DFT results

## monoclinic In2GeSiO7 (space group #8)
SevenNet-0+D3(BJ) (machine-learned potential) results
remark: without LO-TO splitting
highest Γ-point phonon frequency: 1047 cm-1

## tetragonal ordered Ga0.5Al0.5P0.25As0.75 (space group #115), -1% biaxial strain in the (001) plane
PBEsol results
lowest q = 0 optical phonon frequency ν_opt (minus sign if imaginary): 68.52 cm-1

## Mn4Se3Te, sheet, +0.75% uniaxial strain along a shortest lattice vector
WC results
DOS near E_F (about ±0.2 eV): 0.441 states/eV per atom
spin polarization around the Fermi energy: 43.74 %
max. atomic spin moment m_s: 1.574 Bohr magnetons

## rutile vanadium dioxide (space group #136)
PBEsol results
remark: doubtful
DOS near E_F (about ±0.2 eV): 0.809 states/eV per atom

## trigonal Sc2InN3 (space group #164), +2% biaxial strain in the (10-10) plane
PET-OMAD-S (machine-learned potential) results
volume per atom: 12 Å³/atom

## tetragonal LiGaTi2O6 (space group #123)
PBEsol results
DOS near E_F (about ±0.2 eV): 0.342 states/eV per atom

## In3ScN4 (space group P3m1), on the lattice of In3AlN4
SevenNet-l3i5 (machine-learned potential) results
elastic constant C44: 37.96 GPa
Poisson's ratio (Voigt–Reuss–Hill average): 0.374
longitudinal sound velocity v_l (polycrystalline): 5.895 km/s
S-wave velocity of the polycrystalline material: 2.643 km/s
Debye temperature from elastic constants: 362.4 K

## vacancy-ordered double perovskite cesium zirconium chloride
PBEsol results
volume per atom: 31 Å³/atom
lab value: volume = 31.31 Å³/atom (diffraction)

## hexagonal ordered Ge0.75Si0.25 (space group #187), -2% uniaxial strain along [0001]
LDA results
remark: without LO-TO splitting
highest Γ-point phonon frequency: 479 cm-1

## PdPtNi2Si4 (space group Pm)
r2SCAN results
mass density: 8.157 g/cm3
average nearest-neighbour interatomic distance: 2.343 Å
a-axis length: 5.376 Å
length of lattice vector b: 3.442 Å
c lattice constant: 5.844 Å
lattice parameter β (conventional cell): 90.05 deg

## cubic triiron silicide (space group #223)
PW91 results
magnetization M: 1.5 Bohr magnetons per atom
lab value: Fe3Si (D0_3, Fm-3m): saturation moment per atom = 1.15 μB (polycrystal, 300 K, MPMS magnetometry)

## rhombohedral Zn2HfGeO6 (space group #146)
PBE results
bulk elastic modulus: 186 GPa

## rhombohedral ordered LiNb0.5Ta0.5O3 (space group #146)
PBE results
remark: doubtful
m_e*: 3.07 m_0

## tetragonal Rb2Mg2SbBi (space group #99)
PBE+D3(BJ) results
hole effective mass m_h* harmonically averaged over directions: 0.441 m_0

## monoclinic ordered YTa0.5Nb0.5O4 (space group #3), +3% uniaxial strain along [010]
SevenNet-0 (machine-learned potential) results
volume per atom: 13 Å³/atom

## β-cristobalite silica (space group #122)
PBEsol results
mean clamped-ion dielectric constant: 2.218
lab value: SiO2 (amorphous): electronic permittivity = 2.25